Bi2Si3O9 [#176] (under uniaxial strain of -1.2% in the [1-100] direction) was studied in PBEsol, where its cell volume per atom equals 13.6 Å³/atom.
Within MACE-MPA-0 (machine-learned potential), Sc4RuCu2Zn [#166] is found to have a bulk modulus K of 90 GPa.
TaPd2Cu [#139] was studied in r2SCAN, where its cell volume per atom equals 14.5 Å³/atom.
Within vdW-DF-C09, In2Sc3Ga2As7 [#107] (remark: doubtful: it includes the strain energy of another functional's geometry) is found to have a formation energy of -0.60 eV per atom.
HgN2 [#12] (0.5 GPa) was studied in PET-OMAD-S+D3(BJ) (machine-learned potential) (remark: doubtful: it relaxed to a cell whose proportions differ from the given one's by over 8%), where its cell volume per atom equals 18.4 Å³/atom.
Within optB88-vdW, VMo3S7Se [#8] (under uniaxial strain of -1% in the [001] direction) is found to have a mean density of states in a window of roughly ±0.4 eV centred on E_F of 0.313 states/eV per atom.
cubic potassium cadmium fluoride [#221] (cell parameters taken from RbCdF3) was studied in evGW0@r2SCAN, where its strong-absorption onset (α = 10 μm⁻¹) equals 8.799 eV, its 589 nm reflectivity equals 2.573 %, its refractive index at 589 nm equals 1.382, its k (589 nm) equals 0.000, its refractive index at 193 nm equals 1.456 and its k (193 nm) equals 0.000. As measured, unstrained KCdF3 (Pnma) has a refractive index of 1.46 (at 589 nm).
Within r2SCAN, RaAgSF [#129] (under uniaxial strain of -1.5% in the [001] direction) is found to have a computed energy band gap of 1.70 eV.
GaBN2 [#187] was studied in rev-vdW-DF2, where its average electron effective mass equals 0.60 m_e.
Within PBEsol, Li2MgGeS4 [#82] is found to have a cell volume per atom of 20.8 Å³/atom.
Within PBEsol, Ca2Ag7AuP4 [#6] ((001)-plane biaxial strain: +2.4%) is found to have a mean density of states in a window of roughly ±0.4 eV centred on E_F of 0.182 states/eV per atom, an E_strain of 8.789 meV/atom and a mean biaxial stress (tension positive) of 3.204 GPa.
Within PBEsol+DMFT, Ir4CoAl5 [#123] ((001)-plane biaxial strain: +1.2%) is found to have a largest local d moment surviving at long times in the paramagnet of 0.291 Bohr magnetons, a maximum instantaneous local moment of a d shell of 1.356 Bohr magnetons and a quasi-particle mass in units of the bare band mass of 1.370.
Within PBEsol, Mg2Cd2S3Se [#166] is found to have a formation energy of -0.97 eV per atom.
AgRu [#123] was studied in LDA, where its mean density of states in a window of roughly ±0.2 eV centred on E_F equals 1.384 states/eV per atom and its ⟨v_F⟩ equals 3.713 10⁵ m/s.
Within PET-OMat-S (machine-learned potential), Ag8In3Sn [R3m] (+2% uniaxial strain along [0001]) is found to have a cell volume per atom of 21.0 Å³/atom.
In8Al2N8BiSb [#6] was studied in PET-MAD-S 1.6 (machine-learned potential), where its Hill-averaged shear modulus G_H equals 32.84 GPa, its Hill-averaged Young's modulus equals 88.93 GPa, its ν_H equals 0.354, its polycrystalline longitudinal elastic wave velocity v_l equals 4.684 km s⁻¹, its transverse acoustic velocity v_T in polycrystalline form equals 2.226 km s⁻¹ and its Debye temperature derived from elastic moduli equals 285.9 K.
RuCo2Ni [#8] (shear strain of +2.25% between the [100] and [010] directions) was studied in rSCAN, where its net magnetic moment μ equals 1.24 μB per atom.
Cr4BC [#97] ((001)-plane biaxial strain: +1.6%) was studied in PBEsol+DMFT, where its computed energy band gap equals 0.00 eV.
Within rev-vdW-DF2, Au2InGa2 [#194] (under uniaxial strain of +1% in the [0001] direction) is found to have a mean density of states in a window of roughly ±0.2 eV centred on E_F of 0.343 states/eV per atom, an E_strain of 0.922 meV/atom and a uniaxial stress (tension positive) of 1.161 GPa.
Within r2SCAN, cubic perovskite BaNbO3 [#221] (2 GPa) is found to have a cell volume per atom of 13.6 Å³/atom. Measurements on BaNbO3 (Pm-3m) at ambient pressure find a volume of 13.18 Å³/atom (diffraction).
TiNbV2N4 [#123] (+2% equibiaxial strain in (110), other strain components zero) was studied in GFN1-xTB (tight binding), where its E_strain equals 9.568 meV/atom and its mean biaxial stress (tension positive) equals 8.383 GPa.
Within MS1, Sr4In2Hg6Sn3Ge5 [Fmm2] (remark: doubtful: it includes the strain energy of another functional's geometry) is found to have a formation energy of -0.36 eV per atom.
Within MN15-L, NbNO2F6 [#12] is found to have a computed min. direct gap of 5.084 eV.
Within r2SCAN, Fe3Cu4 [#146] ((10-10)-plane biaxial strain: +4.5%) is found to have a computed energy band gap of 0.00 eV.
Within r2SCAN, Au6PNbS8 [#115] is found to have a cell volume per atom of 28.3 Å³/atom.
Within LDA, strontium bromide [#166] is found to have an average electron effective mass of 0.33 m_e.
ordered HgSe0.2Te0.8 [#119] (shear strain of +1.8% between the [001] and [110] directions) was studied in rSCAN, where its computed energy band gap equals 0.00 eV.
Within PBEsol, Rb5RhTeO2 [#123] is found to have a bulk modulus K of 21 GPa.
Hg4ZnSeTe4 [#119] ((001)-plane biaxial strain: +2%) was studied in HSE06, where its computed min. direct gap equals 0.158 eV.
A sheet of InCl3 was studied in HSEsol, where its computed energy band gap equals 5.29 eV.
BaRh3Zn2 [P6/mmm] (-2.4% biaxial strain in the (0001) plane) was studied in r2SCAN+SOC (remark: doubtful: the average over energy may be far from the value at the Fermi level itself, and can even change the other way), where its mean density of states in a window of roughly ±0.2 eV centred on E_F equals 0.941 states/eV per atom.
Ti2Nb2Cu3 [P3m1] was studied in PET-MAD-S 1.6 (machine-learned potential), where its stiffness matrix element C44 equals 65.41 GPa, its ν_H equals 0.287, its polycrystalline longitudinal elastic wave velocity v_l equals 5.686 km s⁻¹, its transverse acoustic velocity v_T in polycrystalline form equals 3.107 km s⁻¹ and its Debye temperature derived from elastic moduli equals 420.8 K.